tetragonal CrTaF₆ (P4/mmm), P4/mmm order with 67% unlike pairs | HSE | highest spin magnetic moment among all atomic sites: 3.720 Bohr magnetons
tetragonal O (P4₂/mnm) | LDA | highest spin magnetic moment among all atomic sites: 0.621 Bohr magnetons
Ruddlesden–Popper Sr₃Ru₂O₇ (I4/mmm) | HISS | highest spin magnetic moment among all atomic sites: 1.306 Bohr magnetons
tetragonal Ba₂FeNbO₆ (P4/mmm), P4/mmm order with 33% unlike pairs | HSE | highest spin magnetic moment among all atomic sites: 4.236 Bohr magnetons
CsMnVF6 (P312) | HSE | highest spin magnetic moment among all atomic sites: 4.645 Bohr magnetons
rhombohedral NpO₂F₂ (R3̄m), +3% uniaxial strain along [11-20], other dimensions held | HISS | highest spin magnetic moment among all atomic sites: 0.822 Bohr magnetons
monoclinic CuAgBiF₈ (Cm), -2.25% uniaxial strain along [100], other dimensions held | HSE | highest spin magnetic moment among all atomic sites: 0.810 Bohr magnetons
USb2 (Pa-3) | HSE | highest spin magnetic moment among all atomic sites: 2.348 Bohr magnetons [experimental value: USb2 (P4/nmm): ordered moment 1.88 μB (for U)]
tetragonal LaMnC₂ (P4₁) | HSE | highest spin magnetic moment among all atomic sites: 3.382 Bohr magnetons
C14H16Cu2N8S4 (P-1), at 1 GPa | r2SCAN+rVV10 | highest spin magnetic moment among all atomic sites: 0.510 Bohr magnetons
tetragonal Ag₃Ni₂F₇ (I4/mmm), at 16 GPa | r²SCAN | highest spin magnetic moment among all atomic sites: 1.768 Bohr magnetons | 50th-percentile optical transition energy: 10.61 eV
PbFe4As10O22 (P-1), +1% biaxial strain in the (001) plane, other dimensions held | HISS (remark: not the ground state) | highest spin magnetic moment among all atomic sites: 4.276 Bohr magnetons
monoclinic Sr₂IrInO₆ (C2/m) | HSE | highest spin magnetic moment among all atomic sites: 1.277 Bohr magnetons
C12H36Br2P4Tc (I-42m), at 1 GPa | HSE | highest spin magnetic moment among all atomic sites: 0.861 Bohr magnetons
tetragonal EuAuTeF (P4/nmm) | PBEsol+U | highest spin magnetic moment among all atomic sites: 6.744 Bohr magnetons
monoclinic ReOF₄ (C2/c) | r2SCAN+rVV10 (remark: doubtful: two programs disagree under rVV10) | highest spin magnetic moment among all atomic sites: 0.438 Bohr magnetons
PrTeCl (P4/nmm) | r²SCAN | highest spin magnetic moment among all atomic sites: 1.920 Bohr magnetons
Ca2CrO3I (P4/nmm) | LDA+U | highest spin magnetic moment among all atomic sites: 2.834 Bohr magnetons
tetragonal Pb₄MnSe₂Te₃ (I4mm), +2.4% biaxial strain in the (001) plane | r2SCAN+rVV10 (remark: not the ground state) | highest spin magnetic moment among all atomic sites: 4.589 Bohr magnetons | elastic strain energy: 12.62 meV per atom | mean in-plane normal stress in the tension-positive convention: 2.596 GPa
rhombohedral CoGeO₃ (R32), spins alternating (10-10) planes | r²SCAN | highest spin magnetic moment among all atomic sites: 2.582 Bohr magnetons | energy difference ΔE relative to the calculation started from ferromagnetic (FM) order: 0.81 meV per Co atom [experimental value: CoGeO3 (C2/c): ordered moment 4.39 μB (single crystal, for Co, 3 K, single-crystal neutron diffraction)]
MgFeSn (P4/nmm), spins up-up-down-down | TM | highest spin magnetic moment among all atomic sites: 2.311 Bohr magnetons
double perovskite Ba₂MnWO₆ | HSE (remark: not the ground state) | highest spin magnetic moment among all atomic sites: 4.529 Bohr magnetons [experimental value: ordered moment 4.5 μB (cubic double perovskite, for Mn, 2 K, neutron powder diffraction)]
orthorhombic Ba₅V₄NiO₁₅ (Cmmm) | PBE+U | highest spin magnetic moment among all atomic sites: 1.800 Bohr magnetons
orthorhombic NiV₂O₆ (Cmmm), on the lattice of NiTa2O6 | HSE | highest spin magnetic moment among all atomic sites: 1.740 Bohr magnetons